| compound | symmetry | case | functional | remark | result | expt. |
|---|---|---|---|---|---|---|
| HfZrNb2O8 | P2/m | +0.8% uniaxial strain along [001] | GGA-PBE | - | volume 11 Å³/atom | - |
| FeNiHf2O6 | R3 | +3% biaxial strain in the (0001) plane | GGA-PBEsol | - | largest spin moment on one atom 3.662 μB; mean in-plane stress, positive in tension 10.19 GPa | - |
| TiCu2Al | P4mm, no. 99 | - | GGA-PBEsol | - | density of states within about 0.2 eV of the Fermi level 0.621 states/eV per atom; mean Fermi velocity 3.612 10⁵ m/s | - |
| Ag3Zn3Si2 | Pmm2 | - | GGA-PBE | - | density of states within about 0.2 eV of the Fermi level 0.353 states/eV per atom | - |
| ZnGaAlSe4 | I-4, no. 82 | at 2 GPa | r²SCAN | without LO-TO splitting | top optical phonon 382 cm-1 | - |
| Mg3Zn2O5 | C2/m, no. 12 | uniaxial ε_[001] = +3%, ε_⊥ = 0 | GGA-PBEsol | - | energy relative to the unstrained cell 8.124 meV/atom; uniaxial stress, positive in tension 9.411 GPa | - |
| BaMn2HfO6 | R3, no. 146 | - | GGA-PBEsol | - | net moment 0.2 μB/atom | - |
| BaMg2P2 | P-3m1, no. 164 | (10-10) biaxial strain, ε_∥ = +2.4%, ε_⊥ = 0 | GGA-PBE | - | mean distance to the nearest neighbour 2.795 Å; shortest distance from P to its first shell of neighbours 2.659 Å; longest distance from P to its first shell of neighbours 2.687 Å | - |
| Sm-type lithium metal | - | - | MEAM (force field) | - | elastic constant C44 4.25 GPa; Poisson's ratio (Hill average) 0.323; longitudinal speed of sound in a polycrystal 6.182 km/s; transverse speed of sound in a polycrystal 3.160 km/s; elastic Debye temperature 380.5 K | Li (Im-3m): longitudinal speed of sound = 6030 m/s, transverse speed of sound = 2.8 km/s, Debye temperature = 344 K (low-temperature value); Li (bcc, Im-3m): Poisson's ratio = 0.36 (polycrystal, derived from measured elastic moduli) |
| NiCu | P-6m2 | - | DFT-LDA | doubtful | density of states within about 0.2 eV of the Fermi level 0.779 states/eV per atom | - |
| Cd3Zn3SSe5 | P3m1 | - | GGA-PBE | - | lattice constant a 4.174 Å; lattice constant c 20.66 Å; density 5.116 g/cm³; mean distance to the nearest neighbour 2.515 Å | - |
| InGa3P4 | Cm, no. 8 | - | GGA-PBEsol | - | volume 21 Å³/atom | - |
| Ga7N2As5 | R3m, no. 160 | - | SevenNet-l3i5 (machine-learned potential) | without LO-TO splitting | top optical phonon 466 cm-1 | - |
| 2H delafossite copper gallium oxide | - | biaxially strained by +3% in the (0001) plane | r2SCAN+D3(BJ) | - | energy relative to the unstrained cell 17.75 meV/atom; mean in-plane stress, positive in tension 8.338 GPa | - |
| Ga6Te3Se2S | - | sheet | PBE0 | doubtful | electron affinity 3.8 eV | - |
| ZrMo5N6 | C2/m | +3% biaxial strain in the (010) plane | GGA-PBEsol | - | calculated band gap 0.0 eV | - |
| CuPt-ordered InGaAs2 | R3m, no. 160 | - | GGA-PBEsol | - | energy of formation -0.2 eV/atom | - |
| Ni3AgAl4 | Cmmm, no. 65 | - | GGA-PBEsol | - | volume 13 Å³/atom | - |
| nickel(II) oxide (NiO) | Fm-3m, no. 225 | biaxially strained by +1.6% in the (110) plane | r²SCAN | not the ground state | largest spin moment on one atom 1.696 μB | unstrained NiO (Fm-3m): ordered moment = 1.8 μB (for Ni, antiferromagnetic) |
| stannite-type Cu2CdSiTe4 | - | - | GGA-PBEsol | - | volume 27 Å³/atom | - |
| yttrium indium oxide (YInO3) | R32, no. 155 | - | WC | - | calculated smallest direct gap 2.783 eV | - |
| ZrPd3Si2Ge2 | Pm | - | MACE-MPA-0 (machine-learned potential) | - | shear modulus (Hill average) 28.54 GPa; Young's modulus (Hill average) 78.45 GPa; Poisson's ratio (Hill average) 0.374; longitudinal speed of sound in a polycrystal 4.328 km/s; transverse speed of sound in a polycrystal 1.940 km/s; elastic Debye temperature 254.6 K | - |
| MoSeTe | P-6m2, no. 187 | biaxially strained by +1.5% in the (0001) plane | rev-vdW-DF2 | - | strain normal to the (0001) plane -0.706 % | - |
| aluminum antimonide (AlSb) | - | - | GGA-PBEsol | - | shear modulus (Hill average) 29.04 GPa; Young's modulus (Hill average) 73.89 GPa; elastic constant C11 80.91 GPa; elastic constant C12 40.57 GPa; elastic constant C44 37.09 GPa | shear modulus = 31.9 GPa, Young's modulus = 79.4 GPa (zincblende, isotropic polycrystal average), C11 = 89.4 GPa (cubic ZnS structure), C12 = 43.41 GPa (single crystal, 298 K), C44 = 41.55 GPa (sphalerite, 300 K, ultrasonic wave propagation) |